PBEsol+SOC gives Mo$_2$IrRh (space group P4/mmm) (biaxially strained by +2.4% in the (001) plane, cell otherwise fixed) a mean density of states in a window of roughly ±0.2 eV centred on E$_F$ of 0.566 states/eV per atom and a mean Fermi speed of 6.318 10⁵ m/s.
DFT (PBEsol) predicts that YCoAl$_2$ (space group Cmcm) (remark: without LO-TO splitting) has a maximum zone-center phonon frequency (no LO-TO splitting) of 347 1/cm.
evGW0@r2SCAN gives BeHg$_2$ZnTe$_4$ (space group R3m) a theoretical VBM–CBM gap of 0.9 eV.
HISS gives Cu4AlGaS6 (space group Cm) (+1.2% biaxial strain in the (001) plane) a mean density of states in a window of roughly ±0.4 eV centred on E$_F$ of 0.331 states/eV per atom, an E$_{strain}$ of 2.000 meV atom⁻¹ and a mean in-plane stress (negative in compression) of 1.574 GPa.
DFT (PBEsol) gives RhNi4Al5 (space group P4/mmm) a cell volume per atom of 12 Å³ per atom.
AM05 predicts that MgGa2HfO6 (space group R3) (+2.4% uniaxial strain along [11-20]) has a theoretical VBM–CBM gap of 3.5 eV.
DFT-LDA gives TiGe$_2$O$_6$ (space group P-31m) a lowest Γ-point phonon frequency excluding acoustic modes (imaginary reported as negative) of 148.6 1/cm.
GLLB-SC predicts that SrMgZn$_2$H$_8$ (space group Cmmm) has a direction-averaged hole mass m$_h$ (harmonic mean) of 0.699 mₑ.
HISS+SOC predicts that InGa$_2$B$_2$As$_5$ (space group R3m) (under an applied pressure of 6 GPa) has a theoretical direct gap E$_g$,dir of 0.561 eV.
r2SCAN meta-GGA predicts that indium antimonide-I (+2.4% uniaxial deformation along [001]) has a cell volume per atom of 36 Å³ per atom. In the lab, unstrained InSb (F-43m) shows a volume of 34.12 Å³/atom (diffraction).
HSE06 hybrid DFT gives Al4NAs2Bi (space group I-4) a theoretical direct gap E$_g$,dir of 0.486 eV.
PET-OMAD-S (machine-learned potential) gives Cd$_4$SSe$_3$ (space group Pmn2$_1$) (remark: without LO-TO splitting) a maximum zone-center phonon frequency (no LO-TO splitting) of 265 1/cm.
r2SCAN meta-GGA gives beryllium oxide (space group P6$_3$/m) (under an applied pressure of 1.5 GPa) a relative change in volume ΔV/V$_0$ of -0.827 %.
WC gives Pt (space group Fm-3m) (+3% uniaxial strain along [111]) a mean density of states in a window of roughly ±0.2 eV centred on E$_F$ of 1.788 states/eV per atom, a mean Fermi speed of 4.231 10⁵ m/s, a Drude ħω_p (rms average over x, y and z) of 8.750 eV, an ab-plane unscreened plasma frequency of 9.025 eV, a Drude plasma frequency for light polarized along c of 8.173 eV and a bulk resistivity × MFP, directional mean of 3.622 10⁻¹⁶ Ω m². Experiment gives unstrained Pt (Fm-3m) a plasma energy of 5.15 eV (Drude fit by eye to infrared optical constants) and a plasma energy of 5.1 eV.
HISS gives SrCaAl$_4$Pt$_2$Pb$_2$ (space group Amm2) a cell volume per atom of 22 Å³ per atom.
vdW-DF predicts that In$_3$GaAlN$_5$ (space group R3m) (remark: doubtful: it includes the strain energy of another functional's geometry) has a ΔH$_f$ of -0.3 eV per atom.
DFT (PBEsol) predicts that BaPb3O4 (space group I4mm) (-0.75% uniaxial strain along [100]) has a theoretical direct gap E$_g$,dir of 2.115 eV.
r2SCAN+D3(BJ)-ATM predicts that SrCdSn$_2$O$_6$ (space group R3) has a cell volume per atom of 14 Å³ per atom.
DFT (PBEsol) predicts that NaSrZnBi (space group F-43m) has a lowest Γ-point phonon frequency excluding acoustic modes (imaginary reported as negative) of 56.71 1/cm.
GAM predicts that In$_3$Al$_2$P$_2$Sb$_3$ (space group R3m) (biaxially strained by -1.5% in the (0001) plane) has a cell volume per atom of 30 Å³ per atom.
DFT (PBEsol) predicts that iron palladium (space group Fddd) has a cell volume per atom of 13 Å³ per atom.
r2SCAN meta-GGA predicts that Au$_3$Cu$_5$ (space group Cmmm) has a lattice parameter along the a axis of 7.473 Å, a b of 7.724 Å, a cell length c of 3.833 Å, a ρ of 13.64 g/cm³, a mean nearest-neighbour distance of 2.638 Å and a minimum first-shell coordination distance d$_{min}$ of Cu of 2.609 Å.
HSE06 hybrid DFT gives Pt$_2$In$_2$Sn (space group P-3m1) a theoretical VBM–CBM gap of 0.0 eV.
HSE06 hybrid DFT predicts that Ag2Cu3 (space group C2/m) (on the lattice of Pd2Cu3) has a theoretical VBM–CBM gap of 0.0 eV.
r2SCAN meta-GGA gives Ca2NiIn (space group P4/mmm) a mean density of states in a window of roughly ±0.4 eV centred on E$_F$ of 0.624 states/eV per atom and a largest normal-mode wavenumber at the simulation cell's Brillouin-zone center of 208.8 1/cm.
MACE-MPA-0 (machine-learned potential) predicts that LuWO$_4$ (space group P2/c) (biaxially strained by +1.6% in the (010) plane) has an E$_{strain}$ of 4.932 meV atom⁻¹ and a mean in-plane stress (negative in compression) of 4.106 GPa.
r2SCAN meta-GGA gives PdFeOTe (space group P4/nmm) (remark: doubtful: it relaxed to a cell whose proportions differ from the given one's by over 8%) a ΔH$_f$ of -0.7 eV per atom.
DFT (PBEsol) predicts that CaInVF6 (space group P312) has a lattice parameter along the a axis of 5.677 Å, a ρ of 3.393 g/cm³ and a mean nearest-neighbour distance of 2.065 Å.
r2SCAN+rVV10 gives HfSn$_2$S$_6$ (space group R-3) (under an applied pressure of 1.5 GPa) a theoretical VBM–CBM gap of 0.8 eV.
vdW-DF2 predicts that MgCdPbZnSe$_4$ (space group I-4) (-1% uniaxial deformation along [110]) has a cell volume per atom of 32 Å³ per atom.
BEEF-vdW gives ZrMo3Se2Te6 (space group P3m1) a cell volume per atom of 27 Å³ per atom.
OFR2 predicts that Al$_2$Sn$_2$Se$_3$S (space group Fmm2) (-1.5% uniaxial deformation along [010]) has a cell volume per atom of 25 Å³ per atom.